Compound & Symmetry & Case & Theory & Remark & Result & expt. \\
\hline
MgFeCr4O8 & Imm2 & - & PBE & - & formation energy -1.98 eV per atom & - \\
Ti6AlSiC4 & P-6m2 & +2% (0001) biaxial strain & LDA & doubtful: the average over energy may be far from the value at the Fermi level itself, and can even change the other way & DOS near EF (about ±0.4 eV) 0.322 states/eV per atom & - \\
HgZn3S4 & P3m1 & -0.75% (0001) biaxial strain & PET-OMat-S (machine-learned potential) & - & mean atomic volume 21.5 Å^3/atom & - \\
enargite (Cu3AsS4) & - & - & PBE+D3(BJ) & - & mean atomic volume 18.1 Å^3/atom & volume 18.37 Å³/atom (diffraction) \\
rutile FeF2 & - & - & PBEsol & - & maximum local spin moment 3.487 μB & ordered moment 4 μB (for Fe, 23 K) \\
In5Al3N8 & C2/m & +1% biaxial strain in the (010) plane & PBEsol & - & harmonic mean of the directional hole effective masses 0.685 m_e; E(ε) − E(0) 2.807 meV per atom; average in-plane stress (tensile positive) 4.191 GPa & - \\
TiTaN2 & P4/mmm & - & PBE & - & formation energy -1.31 eV per atom & - \\
simple cubic Se & - & - & r2SCAN & - & mean atomic volume 22.3 Å^3/atom & Se (P21/c): volume 29.81 Å³/atom (299 K, diffraction) \\
Li2TaNbO6 & R3 & +1% (0001) biaxial strain & PBEsol & - & (0001) out-of-plane strain -0.582 % & - \\
4H-ZnS & - & - & r2SCAN & - & me* 0.20 m_e & ZnS (phase not stated): electron mass 0.28 m_e (at Γ) \\
Mg2SSe & R-3m & - & mBJ & - & me* 0.36 m_e & - \\
PdNiAgIn2 & P3m1 & -1.5% (0001) biaxial strain & MACE-MPA-0 (machine-learned potential) & - & E(ε) − E(0) 4.675 meV per atom; average in-plane stress (tensile positive) -2.705 GPa & - \\